Calculated properties

| Crystal | Symmetry | Case | Functional | Remark | Result | lab value |
|---|---|---|---|---|---|---|
| Na3AlGeSe | Ima2 | (010) surface, 20.6 Å film | RPBE+D3 | doubtful: it includes the strain energy of another functional's geometry | surface energy 0.40 J/m2 | - |
| Al4Ga2TeSe5 | - | atomically thin sheet | PBE+D4 | doubtful | electron affinity 3.92 eV | - |
| Hg3SeTe2 | P3m1, #156 | As at the Se position, 1 in 4 | LDA | - | lattice constant a 4.451 Å; lattice constant c 11.03 Å; mean distance from the doped site to its 4 nearest neighbours 2.553 Å; change in volume per atom -0.758 % | - |
| Cr3NiSb4 | P-3m1 | - | PBEsol | - | magnetic moment 1.03 μB/atom | - |
| CoAl | - | thin film exposing the (110) face, about 8 Å thick, with Ti for the outermost Al | PBE | - | mean distance to the nearest neighbour 2.450 Å; height between the outermost atoms 6.356 Å; distance from a replaced site to the nearest atom of the rest of the film 2.479 Å | - |
| Co2GeSi | P21 | (001) surface, 4.5 Å film | PBE | doubtful: it includes the strain energy of another functional's geometry | surface energy 1.82 J/m2 | - |
| Al2PAs | R3m, #160 | neutral H interstitial, 28-atom cell, from the pure elements | PET-OMat-S (machine-learned potential) | - | formation energy 1.39 eV | - |
| Ni3Sn3Bi | Cm, #8 | - | r2SCAN | - | lattice constant a 12.37 Å; lattice constant b 4.099 Å; lattice constant c 5.278 Å; density 9.484 g/cm³; mean distance to the nearest neighbour 2.607 Å; β of the conventional cell 104.0 ° | - |
| 1T-TiTe2 | P-3m1, #164 | atomically thin sheet, 3 layers | r2SCAN+D3(BJ)-ATM+SOC | - | work function 4.89 eV | TiTe2 (1T-CdI2 type, P-3m1): work function = 5.5 eV ((001) face, very-low-energy electron diffraction) |
| Al2Ga6PAs7 | Cm, #8 | - | MACE-MPA-0 (machine-learned potential) | - | bulk modulus 72 GPa | - |
| WSeTe | - | P at the Se position in a sheet, 1 in 12 | HSE06 | doubtful | electron affinity 4.85 eV | - |
| MgZn5O6 | Cm, #8 | neutral Mg antisite on the Zn site (site 5 of 5), 24-atom cell, from the pure elements | BLYP | doubtful: it includes the strain energy of another functional's geometry | formation energy -2.62 eV | - |
| Cr | - | (001) film, about 10 Å thick, with Mn for the outermost Cr | PBE | doubtful | work function 3.85 eV | - |
| CoRu(110) surface | P4/mmm, #123 | 10.8 Å film | r2SCAN+rVV10 | - | density of states within about 0.2 eV of the Fermi level 1.164 states/eV per atom; spin polarisation near the Fermi level -4.57 %; largest spin moment on one atom 1.860 μB | - |
| LiGd3Ag4 | Im-3m, #229 | - | WC | doubtful | density of states within about 0.4 eV of the Fermi level 1.463 states/eV per atom | - |
| cotunnite-type CaF2(010) surface | - | 3.6 Å film | PBE | - | electron affinity 1.63 eV | - |
| Al3Zn | Pm-3m, #221 | Cd at the Al position, 1 in 24 | PBE | - | density of states within about 0.4 eV of the Fermi level 0.389 states/eV per atom | - |
| Mo2Se3Te | P3m1, #156 | neutral Mo vacancy (next to 3 Se and 3 Te), 24-atom cell | rev-vdW-DF2 | - | mean outward shift of the defect site's first shell of neighbours -0.065 Å; largest shift of a host atom 0.101 Å | - |
| KLiNb2O6 | C2, #5 | - | SevenNet-l3i5 (machine-learned potential) | - | highest zone-centre vibration of the computed cell 715.4 cm⁻¹ | - |
| clinopyroxene MgGeO3 | C2/c | (001) surface, 7.6 Å film | PW91 | doubtful: it includes the strain energy of another functional's geometry | surface energy 1.27 J/m2 | - |
| AgI | F-43m, #216 | - | PBEsol | - | calculated band gap 1.20 eV | band gap = 2.8 eV (zincblende) |
| Co6Pd | C2/m | (100) surface, 11.7 Å film | PBEsol | - | density of states within about 0.2 eV of the Fermi level 1.184 states/eV per atom; spin polarisation near the Fermi level -78.86 %; largest spin moment on one atom 1.967 μB | - |
| CeO2 | I41/amd | - | PBEsol | doubtful: it includes the strain energy of another functional's geometry | formation energy -3.35 eV/atom | CeO2 (fluorite, Fm-3m): formation enthalpy = -260.2 kcal/mol (298 K) |
| Sn2SSe | Pmn21 | (100) surface, 8.2 Å film | vdW-DF | - | electron affinity 4.12 eV | - |